{"compound": "Ti2HfCN2", "space_group": "Imm2", "method": "PBEsol", "remark": "without LO-TO splitting", "highest zone-center phonon frequency [cm-1]": 664}
{"compound": "AuAg2Zn", "space_group": "P4/mmm", "method": "HSE06", "remark": "without LO-TO splitting", "highest zone-center phonon frequency [cm-1]": 168}
{"compound": "HgWO4 (mercury tungsten oxide)", "space_group": "I4_1/a, #88", "method": "vdW-DF-cx", "remark": "without LO-TO splitting", "highest zone-center phonon frequency [cm-1]": 883, "measured": "HgWO4 (C2/c): highest zone-centre phonon 924 cm⁻¹ (powder, Raman scattering at ambient pressure)"}
{"compound": "Y2AlSi2", "space_group": "Immm", "system": "-1% biaxial strain in the (001) plane", "method": "HSE06", "remark": "without LO-TO splitting", "highest zone-center phonon frequency [cm-1]": 405}
{"compound": "RbScO2 (rubidium scandium oxide)", "space_group": "P6_3/mmc, #194", "system": "under 4.5 GPa", "method": "HSE06", "remark": "without LO-TO splitting", "highest zone-center phonon frequency [cm-1]": 631}
{"compound": "Ga3AlN3Sb", "space_group": "Cm, #8", "method": "PET-MAD-S 1.6 (machine-learned potential)", "remark": "without LO-TO splitting", "highest zone-center phonon frequency [cm-1]": 589}
{"compound": "Hf4AuN2S", "space_group": "P-6m2", "method": "PET-OMat-S (machine-learned potential)", "remark": "without LO-TO splitting", "highest zone-center phonon frequency [cm-1]": 517}
{"compound": "HfPtNiZn intermetallic", "space_group": "F-43m, #216", "system": "ε_biax = +1% in the (111) plane", "method": "PBEsol", "remark": "without LO-TO splitting", "highest zone-center phonon frequency [cm-1]": 178}
{"compound": "Ge5C", "space_group": "P2_1, #4", "system": "+4.5% [010] uniaxial strain, lateral dimensions fixed", "method": "r2SCAN", "remark": "without LO-TO splitting", "highest zone-center phonon frequency [cm-1]": 550}
{"compound": "Ag2PbSe2Te", "space_group": "Cmc2_1, #36", "method": "PET-OMat-S (machine-learned potential)", "remark": "without LO-TO splitting", "highest zone-center phonon frequency [cm-1]": 167}
{"compound": "LuInGa2N4 (lutetium indium gallium nitride)", "space_group": "P3m1, #156", "method": "PET-OMat-S (machine-learned potential)", "remark": "without LO-TO splitting", "highest zone-center phonon frequency [cm-1]": 636}
{"compound": "Au2Ga2Te3Se", "space_group": "C2, #5", "method": "SevenNet-l3i5 (machine-learned potential)", "remark": "without LO-TO splitting", "highest zone-center phonon frequency [cm-1]": 185}
{"compound": "Ga4NP2As", "space_group": "Pmm2, #25", "system": "fixed Ga4NP2Sb cell", "method": "PBEsol", "remark": "without LO-TO splitting", "highest zone-center phonon frequency [cm-1]": 430}
{"compound": "FeAs2 (iron arsenide)", "space_group": "Pnnm, #58", "method": "r2SCAN", "remark": "without LO-TO splitting", "highest zone-center phonon frequency [cm-1]": 338}
{"compound": "BaC2 (barium carbide)", "space_group": "C2/c, #15", "method": "PBEsol", "remark": "without LO-TO splitting", "highest zone-center phonon frequency [cm-1]": 1853, "measured": "BaC2 (I4/mmm): highest zone-centre phonon 1831 cm⁻¹ (powder, Raman)"}
{"compound": "Ta2Ti3C2N3", "space_group": "P-6m2, #187", "method": "MACE-MPA-0 (machine-learned potential)", "remark": "without LO-TO splitting", "highest zone-center phonon frequency [cm-1]": 592}
{"compound": "CaMoO4 (calcium molybdenum oxide)", "space_group": "Cmcm, #63", "method": "PBEsol", "remark": "without LO-TO splitting", "highest zone-center phonon frequency [cm-1]": 908, "measured": "CaMoO4 (I41/a): highest zone-centre phonon 877 cm⁻¹ (Raman spectroscopy)"}
{"compound": "orthorhombic Cd2SnO4", "system": "(100)-plane biaxial strain: +2.4%, cell clamped out of plane", "method": "r2SCAN", "remark": "without LO-TO splitting", "highest zone-center phonon frequency [cm-1]": 586}
{"compound": "Ag2Zn2AlGaTe6", "space_group": "P1, #1", "system": "under 3 GPa", "method": "HSE06", "remark": "without LO-TO splitting", "highest zone-center phonon frequency [cm-1]": 350}
{"compound": "Ir2CuZn5", "space_group": "I4/mmm", "method": "PBEsol", "remark": "without LO-TO splitting", "highest zone-center phonon frequency [cm-1]": 243}
{"compound": "zinc-blende GaSb", "space_group": "F-43m", "system": "+6.75% shear strain between [110] and [001]", "method": "r2SCAN", "remark": "without LO-TO splitting", "highest zone-center phonon frequency [cm-1]": 228, "measured": "GaSb (F-43m): highest zone-centre phonon 226 cm⁻¹ (by Raman scattering, on a bulk sample)"}
{"compound": "cubic Ca2Sn", "method": "optB86b-vdW", "remark": "without LO-TO splitting", "highest zone-center phonon frequency [cm-1]": 175}
{"compound": "MgYNO", "space_group": "Pmc2_1, #26", "method": "PBEsol", "remark": "without LO-TO splitting", "highest zone-center phonon frequency [cm-1]": 524}
{"compound": "PbCd3Se2S2", "space_group": "C2, #5", "system": "sheared by +4.5% between the [001] and [010] axes", "method": "r2SCAN", "remark": "without LO-TO splitting", "highest zone-center phonon frequency [cm-1]": 286}
{"compound": "H2Ba2SOI2", "space_group": "Cm", "system": "on the lattice of H2Pb2SOI2", "method": "rVV10", "remark": "without LO-TO splitting", "highest zone-center phonon frequency [cm-1]": 3603}
{"compound": "Ta2O5 (tantalum oxide)", "space_group": "C2/m, #12", "system": "ε_biax = +2% in the (100) plane", "method": "PBEsol", "remark": "without LO-TO splitting", "highest zone-center phonon frequency [cm-1]": 959}
{"compound": "Cu5Ag intermetallic", "space_group": "F-43m, #216", "method": "PBEsol", "remark": "without LO-TO splitting", "highest zone-center phonon frequency [cm-1]": 376}
{"compound": "L12 Mn3Ge", "space_group": "Pm-3m", "system": "-1% biaxial strain in the (001) plane", "method": "PBEsol", "remark": "without LO-TO splitting", "highest zone-center phonon frequency [cm-1]": 312}
{"compound": "SnTiF6 (tin titanium fluoride)", "space_group": "Fm-3m, #225", "method": "PET-MAD-S 1.6 (machine-learned potential)", "remark": "without LO-TO splitting", "highest zone-center phonon frequency [cm-1]": 590}
{"compound": "AuGeSb", "space_group": "P3m1, #156", "system": "fixed AuGeAs cell", "method": "HSE06", "remark": "without LO-TO splitting", "highest zone-center phonon frequency [cm-1]": 187}
{"compound": "Zr2PtIrSi2 (zirconium platinum iridium silicide)", "space_group": "Pmn2_1, #31", "method": "PET-OMAD-S (machine-learned potential)", "remark": "without LO-TO splitting", "highest zone-center phonon frequency [cm-1]": 381}
{"compound": "Ni5SiAs", "space_group": "P4/mmm, #123", "method": "HSE03", "remark": "without LO-TO splitting", "highest zone-center phonon frequency [cm-1]": 323}